Pd5TlAs [P4/mmm]
functional: PBEsol
bulk resistivity at room temperature: 13 μΩ cm

B2 PdCu [Pm-3m]
functional: r2SCAN
bulk resistivity at room temperature: 4 μΩ cm
measured: resistivity = 5.48 μΩ cm (polycrystal, 295 K, resistometry)

LiPd [R-3m]
functional: r2SCAN
bulk resistivity at room temperature: 3 μΩ cm

fluorite-type ScH2
functional: r2SCAN
bulk resistivity at room temperature: 15 μΩ cm

CsPd3HgS2 [R-3m]
functional: PBEsol
bulk resistivity at room temperature: 9 μΩ cm

TcRh2 [P63/mmc]
functional: r2SCAN
bulk resistivity at room temperature: 12 μΩ cm

cubic Laves phase YPt2
functional: PBEsol
bulk resistivity at room temperature: 54 μΩ cm

Sc2AsSe [P63/mmc]
functional: r2SCAN
bulk resistivity at room temperature: 27 μΩ cm

Nb3Ir [Pm-3n]
functional: r2SCAN
bulk resistivity at room temperature: 30 μΩ cm